Calculated properties

PBE0 run on ordered Hf₀.₂₅Zr₀.₇₅O₂ [I4̄2m, No. 121], -2.4% (001) biaxial strain finished: calculated lowest direct bandgap = 6.812 eV
GFN1-xTB (tight binding) run on As1 Ga6 P5 [Pmm2, No. 25], +1.6% (100) biaxial strain finished: average volume per atom = 23.3 Å3/atom
r2SCAN run on Ag2 In1 Sn1 [Cmmm, No. 65] (remark: doubtful) finished: average DOS within approximately ±0.2 eV of the Fermi level = 0.279 states/eV per atom
AM05 run on Hf1 Mo2 N4 W1 [C2/m, No. 12], +1% (001) biaxial strain finished: average DOS within approximately ±0.2 eV of the Fermi level = 0.356 states/eV per atom
HSEsol run on Ca1 O5 Pb1 Se1 Ti2 [Amm2, No. 38] finished: calculated electronic band gap = 2.08 eV
PBE+D3(BJ) run on Mo1 Nb1 Se8 Ta2 [P3m1, No. 156] finished: average volume per atom = 20.9 Å3/atom
PBE run on Br3 Cs1 Tl1 [Pm3̄m, No. 221], lattice parameters set to CsTlCl₃ values finished: calculated electronic band gap = 0.00 eV
revPBE run on wurtzite indium(III) antimonide [P6₃mc, No. 186] finished: average volume per atom = 37.8 Å3/atom [lab value: InSb (F-43m): volume 33.98 Å³/atom (diffraction)]
rigid-ion Morse (force field) run on ordered Zr₀.₅Ti₀.₅O₂ [Cm, No. 8], +1% (001) biaxial strain (remark: doubtful) finished: average volume per atom = 14.0 Å3/atom
GFN1-xTB (tight binding) run on In6SbAs5 [P3m1], -3% uniaxial strain along [0001] finished: strain energy = 3.958 meV/atom, uniaxial stress σ (positive in tension) = -1.386 GPa
RPBE run on fcc niobium metal finished: average volume per atom = 19.0 Å3/atom [lab value: Nb (Im-3m): volume 18.07 Å³/atom (diffraction)]
PBEsol run on ordered In₀.₅Ga₁.₅O₃ [Cm, No. 8], at 3 GPa finished: electron effective mass = 0.21 m_e
PBE run on C6 Si5 Zr1 [P3m1, No. 156] finished: ρ = 3.683 g/cm3, average nearest-neighbor distance ⟨dNN⟩ = 1.923 angstrom, lattice parameter a = 3.159 angstrom, cell parameter along the c axis = 15.85 angstrom, ⟨d⟩ from the Zr site to its 4 NNs = 2.133 angstrom
PW91 run on C1 Cs1 N1 S1 [Pnma, No. 62] finished: calculated electronic band gap = 4.26 eV
PBEsol run on Ba1 Bi2 Ir2 [I4/mmm, No. 139] finished: ρ = 12.24 g/cm3, average nearest-neighbor distance ⟨dNN⟩ = 2.858 angstrom, lattice parameter a = 4.294 angstrom, cell parameter along the c axis = 13.83 angstrom, ⟨d⟩ from the Bi site to its 4 NNs = 2.685 angstrom
PBE+D4 run on Ga3AlPAs3 [R3m], +2% biaxial strain in the (0001) plane finished: harmonic mean of the directional hole effective masses = 0.128 m_e
LDA run on WP [P-6m2] finished: average volume per atom = 14.1 Å3/atom [lab value: WP (Pnma): volume 14.39 Å³/atom (diffraction)]
EAM (force field) run on Al2 Co1 Ni1 [P3m1, No. 156] (remark: doubtful: it relaxed to a cell whose proportions differ from the given one's by over 8%) finished: average volume per atom = 13.7 Å3/atom
PBEsol run on Ge1 Ir1 Ni1 [P4/nmm, No. 129] finished: ρ = 13.72 g/cm3, average nearest-neighbor distance ⟨dNN⟩ = 2.391 angstrom, lattice parameter a = 3.586 angstrom, cell parameter along the c axis = 6.091 angstrom, ⟨d⟩ from the Ni site to its 12 NNs = 2.562 angstrom
PBE+D3(BJ) run on GaB3N2P2 [Imm2], -0.8% biaxial strain in the (010) plane (remark: without LO-TO splitting) finished: ω_max(Γ) = 1234 cm⁻¹
r2SCAN run on tungstic oxide [P4̄2₁m, No. 113], +2.4% (001) biaxial strain finished: strain energy = 5.816 meV/atom, mean in-plane stress (negative in compression) = 2.246 GPa
rev-vdW-DF2 run on Mo1 Nb1 Se8 W2 [Pmm2, No. 25], +2% strain along [001], no Poisson relaxation finished: average nearest-neighbor distance ⟨dNN⟩ = 2.557 angstrom, shortest bond length from Se to its first coordination sphere = 2.551 angstrom, longest Se–X distance (X = first-shell neighbor) = 2.613 angstrom
LAK run on PdFeGaAl [P4mm] finished: Fermi-surface average of vF = 6.382 10⁵ m/s
PBE+D3(BJ) run on Hf1 Se1 Te1 [P3m1, No. 156], uniaxial strain ε = +1% along [112̄0] finished: average DOS within approximately ±0.2 eV of the Fermi level = 0.228 states/eV per atom, strain energy = 0.734 meV/atom, uniaxial stress σ (positive in tension) = 0.923 GPa